Calculated properties

Compound; Symmetry; System; Functional; Calculated band gap [eV]; expt.
α-cristobalite SiO2; -; uniaxially strained by +1% along [001]; DFT-PBEsol; 5.55; unstrained SiO2 (quartz, P3121): band gap = 9.0 eV (approximate)
CuTaS3; Pnma; +2.4% biaxial strain in the (001) plane; PBE0; 1.98; unstrained CuTaS3 (Pnma): band gap = 1.24 eV (photoluminescence)
Na4BaS2I2; P4/mmm; -; SCAN; 2.28; -
cubic NiVP; F-43m, No. 216; -; DFT (LDA); 0.00; -
orthorhombic BaF2; -; -; DFT-HSE06; 8.89; BaF2 (fluorite, Fm-3m): band gap = 10.59 eV (low temperature)
trigonal Zn3HgCd2Se6; P3m1, No. 156; -; HSE06@PBE; 1.06; -
trigonal ZrCu2Sb2; P-3m1, No. 164; -; DFT (LDA); 0.00; -
HfTa3; P-6m2; -; DFT (LDA); 0.00; -